Task: estimate the r2SCAN result for Ta3WO8 in I4/mmm.
Answer: average volume per atom 10 Å^3/atom

Q: What does PET-OMAD-S (machine-learned potential) give for HfAlNbN3 in P3m1?
A: The average volume per atom is 10 Å^3/atom.

Q: What does r2SCAN give for Na2PdNiH6 in P-3m1?
A: The average volume per atom is 11 Å^3/atom.

Task: estimate the r2SCAN result for Ir3Au in P4/mmm.
Answer: average volume per atom 15 Å^3/atom

Q: What does LDA give for CoNiCu4Al4 in Cm?
A: The average volume per atom is 12 Å^3/atom.

Task: estimate the PBEsol result for Al3Y3AgCuIn in P-6.
Answer: average volume per atom 21 Å^3/atom

Q: What does PBEsol give for CmS2 in P21/m?
A: The average volume per atom is 20 Å^3/atom.

Q: What does TM give for Ta2O5 (tantalum pentoxide) in C2/m (P = 6 GPa)?
A: The average volume per atom is 13 Å^3/atom.
Experiment gives Ta2O5 (Pmmm) at ambient pressure a volume of 12.73 Å³/atom (diffraction).

Q: What does r2SCAN give for rhombohedral LaGaO3 in R-3c (at 4.5 GPa)?
A: The average volume per atom is 12 Å^3/atom.
Experiment gives LaGaO3 (R-3c) at ambient pressure a volume of 11.91 Å³/atom (diffraction).

Q: What does r2SCAN give for PbTa2O6 (lead metatantalate) in Pmma?
A: The average volume per atom is 14 Å^3/atom.

Q: What does CAM-B3LYP give for InAl3Sb3As in P3m1 (biaxial ε∥ = +1%, (11-20) plane)?
A: The average volume per atom is 29 Å^3/atom.

Q: What does vdW-DF-C09 give for NaCuIn2Se4 in Fmm2?
A: The average volume per atom is 27 Å^3/atom.